Crystal  Space group  System  experiment  Theory  Remark  Result
HfTiN2  P3m1  -1% uniaxial strain along [1-100]  -  GGA-PBEsol  -  mean transverse strain ε_trans 0.253 %
K2TeOF4  Cmcm  at 20 GPa  K2TeOF4 (Cmcm) at ambient pressure: volume = 17.95 Å³/atom (diffraction)  PET-OMAD-S (machine-learned potential)  -  mean atomic volume 12.4 Å^3/atom
NiFeLa2O6  P21/c  -  -  r²SCAN  -  calculated gap between occupied and unoccupied bands at the sampled k-points (may overestimate the band gap, reported as 0 below 0.1 eV) 0.00 eV
Sn3CuO4  P4mm  (001) biaxial strain, ε = +1%  -  r²SCAN+rVV10  -  length of lattice vector a 3.841 angstrom; lattice parameter c 8.904 angstrom; ρ 6.115 g cm⁻³; mean nearest-neighbour distance 2.125 angstrom; minimum distance from Cu to its nearest neighbors 1.949 angstrom; maximum first-shell bond length around copper 1.949 angstrom
rutile vanadium(IV) oxide  P42/mnm  relaxed from the rutile structure  volume = 9.77 Å³/atom (diffraction)  SevenNet-l3i5 (machine-learned potential)  doubtful: it relaxed to a cell whose proportions differ from the given one's by over 8%  mean atomic volume 10.3 Å^3/atom
AlAg  Pm-3m  -  AlAg (R-3m): volume = 17.18 Å³/atom (diffraction)  PET-OMAD-S (machine-learned potential)  -  mean atomic volume 16.1 Å^3/atom
Cu3PS4  Pmn21  -  -  GGA-PBEsol  doubtful  harmonic average of the effective mass of holes over crystal directions 0.686 mₑ
ScTaCl8  P2  -  -  GGA-PBE  -  electron effective mass m* 2.75 mₑ